Compound & Space group & System & Functional & Theoretical band-gap energy [eV] & observed \\
\hline
Be2SSe & P-4m2, no. 115 & 1 + 1 superlattice & GW (G₀W₀@PBE) & 3.77 & - \\
AlBP2 & P3m1, no. 156 & +1% biaxial strain in the (11-20) plane & HSE06@PBE & 0.97 & - \\
GaIn2N3 & P-3m1, no. 164 & - & HSE & 1.53 & - \\
MgHgS2 & P-4m2 & - & HSE & 2.10 & - \\
rock-salt LiCl & Fm-3m & +1.2% biaxial strain in the (001) plane & HSE06@PBE & 7.76 & unstrained LiCl (NaCl structure, Fm-3m): band gap 9.4 eV \\
AgLa & Pm-3m, no. 221 & - & PBE+SOC & 0.00 & band gap 0 eV (a metal, no gap) \\
PtCuAl2 & P3m1 & - & GGA-PBE & 0.00 & - \\
CdSe2Zn & P-4m2, no. 115 & - & GGA-PBE & 0.71 & CdSe2Zn (alloy, F-43m): band gap 2.1 eV (experimental value quoted from Adachi's 2009 compilation) \\
zinc-blende InP & F-43m & at 2 GPa & GW (G₀W₀@PBE) & 1.38 & InP (F-43m) at ambient pressure: band gap 1.35 eV (300 K) \\
cubic strontium fluoride & Fm-3m, no. 225 & -0.75% biaxial strain in the (110) plane & WC & 6.99 & - \\
TaNbAl6 & Cmmm & - & WC & 0.00 & - \\
delafossite YCuO2 & R-3m & - & HSE & 3.96 & YCuO2 (phase not stated): optical gap 3.5 eV \\